Calculated properties

Sc2Se2Te [Immm], +1% biaxial strain in the (001) plane by r2SCAN0 => theoretical bandgap energy 2.43 eV
InB₂N₂Sb [#156] by HSE06 => theoretical bandgap energy 0.00 eV
WCa₃O₆ [#225], at 3 GPa by PBEsol => theoretical bandgap energy 2.84 eV; vs expt.: WCa3O6 (P21/c) at ambient pressure: band gap = 3.6 eV (powder, diffuse reflectance)
AgSbAs [#198], at 1 GPa by r2SCAN => theoretical bandgap energy 0.00 eV
Al₄Pt₂V [#166], +2% uniaxial strain along [1-100] by PBEsol+DMFT (remark: not the ground state) => theoretical bandgap energy 0.00 eV
Re₂MnO₈ [#164] by CAM-B3LYP (remark: not the ground state) => theoretical bandgap energy 6.42 eV
PtPd₂Co₂ [#107] by optPBE-vdW => theoretical bandgap energy 0.00 eV
ZnNi₄Sc [#216], -0.75% biaxial strain in the (001) plane by HISS => theoretical bandgap energy 0.00 eV
stannite SnHgCu₂S₄, at 4 GPa by HSE06 => theoretical bandgap energy 0.84 eV; vs expt.: SnHgCu2S4 (I-42m) at ambient pressure: optical gap = 0.9 eV (at an unstated temperature)
SrMg2F6 [C2/m] by HSE06 => theoretical bandgap energy 9.16 eV
Al₄In₂N₃As₃ [#156], +3% shear strain between [0001] and [1-100] by r2SCAN => theoretical bandgap energy 0.00 eV
Bi₂NbTaP₂ [#6] by HSE06 => theoretical bandgap energy 0.00 eV